Calculated properties

U<sub>3</sub>N<sub>2</sub>Te<sub>2</sub> (space group I4/mmm) by PBE => largest atomic moment 2.99 μB, magnetisation 0.62 T, size of the spin polarisation at Fermi level 97 %, lead of parallel spins over the best other order 55 meV per magnetic atom
cubic double perovskite Ba<sub>2</sub>BiTaO<sub>6</sub> by HSE06 => computed band gap 3.7 eV; vs experimental value: Ba2BiTaO6 (R-3): band gap = 3.2 eV (film, 40 nm, optical absorption)
LiInF<sub>4</sub> (space group P3) by r2SCAN => formation energy -2.9 eV/atom
EuBrF (space group P4/nmm) by BEEF-vdW => volume 23 Å³/atom
CaMnS2 (space group R-3m) by r2SCAN => largest atomic moment 4.43 μB, magnetisation 0.00 T, lead of parallel spins over the best other order -8 meV per magnetic atom
BiZnO<sub>2</sub>Br (space group P4mm) by HSE06 => computed least direct gap 3.97 eV
NiSc7Cl12 (space group R-3) by r²SCAN+U => density 2.88 g/cm³, energy above competing phases -35 meV/atom
Bi<sub>2</sub>ScS<sub>4</sub>Br (space group C2/m) by vdW-DF-cx => computed least direct gap 1.71 eV
trirutile Cr<sub>2</sub>MoO<sub>6</sub> by r²SCAN+U => bulk modulus 226 GPa
FeBe<sub>2</sub>H<sub>6</sub> (space group Fm-3m) by PBE => shear modulus 23 GPa, Young's modulus 65 GPa
GdV<sub>3</sub>Te<sub>6</sub> (space group P-1) by r²SCAN+rVV10 => computed band gap 0.0 eV
Pt<sub>2</sub>SeBr<sub>2</sub> (space group Immm) by r²SCAN+rVV10 => formation energy -0.3 eV/atom